| Formula | Symmetry | Case | experiment | Theory | Remark | Result |
|---|---|---|---|---|---|---|
| tetragonal ScTiAg | P4/nmm | - | - | PBEsol | without LO-TO splitting | highest zone-center phonon 297 cm-1 |
| orthorhombic FeAl | Imma | +1% (001) biaxial strain | unstrained FeAl (Pm-3m): band gap 0 eV (metallic, no gap) | HSE06 | doubtful: it relaxed to a cell whose proportions differ from the given one's by over 8% | computed band gap 0.00 eV |
| tetragonal Au2ZnGeTe4 | I-4 | - | - | r2SCAN | - | formation energy -0.16 eV/atom |
| trigonal ZnHgTe2 | P3m1 | +3% (11-20) biaxial strain | - | Stillinger-Weber (force field) | - | lowest optical phonon at the zone centre (negative if imaginary) 29.27 cm⁻¹ |
| orthorhombic In2Al2NSb3 | Amm2 | - | - | PET-OMAD-S (machine-learned potential) | without LO-TO splitting | highest zone-center phonon 852 cm-1 |
| rhombohedral BaB2HfO6 | R-3 | +2% uniaxial deformation along [11-20], cell otherwise fixed | - | PBEsol | - | computed smallest direct gap 4.646 eV |
| tetragonal K2NaTiOF5 | I4mm | - | - | TM | doubtful: the cell isn't fully relaxed | volume 14.2 Å³/atom |
| rhombohedral SrGeS2 | R-3m | - | - | evGW0@r2SCAN | - | computed band gap 2.48 eV |
| orthorhombic K2TaNbO6 | Imm2 | +1% (010) biaxial strain | - | r2SCAN | - | energy relative to the unstrained cell 1.914 meV/atom; mean in-plane stress, positive in tension 2.265 GPa |
| orthorhombic BaGa2Te4 | Cccm | - | - | DD-PBE0 | - | computed band gap 1.35 eV |
| Ba2SrMg6N6 | P-31m | - | - | HSE06 | doubtful: it includes the strain energy of another functional's geometry | energy of mixing from SrMg2N2 and BaMg2N2 in the P-3m1 structure 9.484 meV/atom |
| NaIn3P2Te2 | P-4m2 | -3% biaxial strain in the (001) plane, other dimensions held | - | CHGNet 0.3.0+D3(BJ) (machine-learned potential) | - | lowest optical phonon at the zone centre (negative if imaginary) -31.78 cm⁻¹ |
| La4S2TeSeH4 | C2/m | +1.6% biaxial strain in the (001) plane | - | PBEsol | - | static dielectric constant 15.7 |
| Kr | Pm-3n | at 6 GPa | - | HSE06+D3 | - | lowest optical phonon at the zone centre (negative if imaginary) 41.47 cm⁻¹ |
| tetragonal Rb2NaLiS2 | P-4m2 | - | - | DD-PBE0 | - | computed band gap 4.57 eV |
| monoclinic Ag2Al2Se3Te | C2 | -3% (001) biaxial strain | - | PBEsol | without LO-TO splitting | highest zone-center phonon 363 cm-1 |
| tetragonal Mg4IrCu | I422 | - | - | BEEF-vdW | - | lowest optical phonon at the zone centre (negative if imaginary) 99.26 cm⁻¹ |
| hexagonal ScSb | P6_3/mmc | under an applied pressure of 1 GPa | - | r2SCAN | - | lattice constant a 4.134 Å; lattice constant c 6.923 Å; density 5.404 g/cm³; mean distance to the nearest neighbour 2.948 Å; shortest distance from Sc to its first shell of neighbours 2.948 Å; longest distance from Sc to its first shell of neighbours 2.948 Å |
| monoclinic InAl3GaPAs4 | Cm | - | - | PBEsol0 | - | energy of mixing from InAl4PAs4 and InGa4PAs4 in the Cm structure -0.456 meV/atom |
| tetragonal BaIn2O4 | I4_1/amd | - | - | r2SCAN+D3(BJ)-ATM | doubtful | hole mass (harmonic mean over directions) 4.417 m_e |
| Hf2TiN2 | R3m | - | - | M11-L | - | density of states within about 0.2 eV of the Fermi level 0.550 states/eV per atom |
| orthorhombic MoWRh4Cu2 | Cmmm | - | - | PBEsol | doubtful: it relaxed to a cell whose proportions differ from the given one's by over 8% | volume 13.4 Å³/atom |
| tetragonal Sr2RuAgN | P4/mmm | - | - | PBEsol+DMFT | - | largest lasting moment of a d shell in the paramagnet 0.098 μB; largest instantaneous moment of a d shell 1.467 μB; mass enhancement of the quasiparticles 1.118 |
| cubic LuAg2In | Fm-3m | keeping the ScAg2In lattice | - | r2SCAN | - | density of states within about 0.2 eV of the Fermi level 0.305 states/eV per atom; mean Fermi velocity 8.034 10⁵ m/s; Drude plasma energy (mean over directions) 5.226 eV; resistivity times mean free path, ρλ (mean over directions) 15.07 10⁻¹⁶ Ω m² |